Simulation summary

Task: estimate the HSE06 result for Lu<sub>2</sub>BiS<sub>3</sub>Cl<sub>3</sub> (space group #59).
Answer: theoretical band gap 2.57 eV

Task: estimate the HSE06 result for HfVF<sub>6</sub> (space group #225).
Answer: theoretical band gap 3.87 eV

As measured, Cr2B (I4/mcm) has a band gap of 0 eV (tetragonal, metallic, no gap).
Task: estimate the PBE result for CuAl2-type Cr<sub>2</sub>B.
Answer: theoretical band gap 0.00 eV

In experiments on Sr2Fe2O5 (Ima2), the band gap is 2.0 eV (film, optical transmission edge).
Task: estimate the r2SCAN+U result for Sr2Fe2O5 (space group I-42m).
Answer: theoretical band gap 2.76 eV

Experimentally, Rb2BaMo2O8 (R-3m) has an optical gap of 4.4 eV (UV/Vis-NIR absorption edge).
Q: What does r2SCAN give for Rb<sub>2</sub>BaMo<sub>2</sub>O<sub>8</sub> (space group #166)?
A: The theoretical band gap is 4.94 eV.

Q: What does r2SCAN+rVV10 give for BiP6F3 (space group P-1)?
A: The theoretical band gap is 0.17 eV.

Task: estimate the r2SCANh result for BPS3 (space group R-3).
Answer: theoretical band gap 3.96 eV

Task: estimate the PBE0 result for KIF<sub>4</sub> (space group #12).
Answer: theoretical band gap 4.91 eV

Q: What does r2SCAN+U give for CsHgFeF<sub>6</sub> (space group #216)?
A: The theoretical band gap is 2.69 eV.

Q: What does HSE06 give for NaHSe (space group #9)?
A: The theoretical band gap is 3.70 eV.

Task: estimate the HSE06 result for BaB<sub>2</sub>O<sub>3</sub>F<sub>2</sub> (space group #157).
Answer: theoretical band gap 8.66 eV

Q: What does PBE give for Y<sub>2</sub>Fe<sub>3</sub>Ir (space group #194)?
A: The theoretical band gap is 0.00 eV.

Task: estimate the r2SCAN result for PaOsB4 (space group Cmmm).
Answer: theoretical band gap 0.00 eV

As measured, SrSb2O6 (P-31m) has a band gap of 5.0 eV (powder, optical).
Task: estimate the G0W0 with spin-orbit coupling result for rosiaite-type SrSb<sub>2</sub>O<sub>6</sub>.
Answer: theoretical band gap 5.69 eV

Task: estimate the PBE result for AcMgTl (space group #186).
Answer: theoretical band gap 0.00 eV

Experiment gives K2V3O8 (P4bm) an optical gap of 0.5 eV (in the basal plane, ab-plane reflectance with Kramers-Kronig analysis).
Q: What does r2SCAN give for K<sub>2</sub>V<sub>3</sub>O<sub>8</sub> (space group #1)?
A: The theoretical band gap is 1.18 eV.

Q: What does r2SCAN+U give for LiCr<sub>2</sub>F<sub>6</sub> (space group #102)?
A: The theoretical band gap is 0.63 eV.

Task: estimate the HSE06 result for CsTl<sub>2</sub>LuF<sub>6</sub> (space group #146).
Answer: theoretical band gap 5.48 eV

Q: What does r2SCAN+rVV10 give for tetragonal LiCuFe2Se4 (space group I-4)?
A: The theoretical band gap is 0.61 eV.

Q: What does HSE06 give for RbF<sub>3</sub> (space group #166)?
A: The theoretical band gap is 4.28 eV.

Q: What does r2SCAN+rVV10 give for Sr<sub>3</sub>CaSiI<sub>4</sub> (space group #12)?
A: The theoretical band gap is 0.44 eV.

Q: What does r2SCAN give for Ti<sub>3</sub>FeIr<sub>4</sub>B<sub>2</sub> (space group #127)?
A: The theoretical band gap is 0.00 eV.

Experiment gives BiSBr (Pnma) an optical gap of 1.96 eV (optical absorption).
Q: What does G0W0 with spin-orbit coupling give for BiSBr (space group #62)?
A: The theoretical band gap is 2.32 eV.

Experimentally, Cs2PtBr6 (Fm-3m) has an optical gap of 1.88 eV (powder).
Task: estimate the GW (G0W0@r2SCAN) result for vacancy-ordered double perovskite Cs2PtBr6 (space group Fm-3m) (start: r²SCAN).
Answer: theoretical band gap 3.53 eV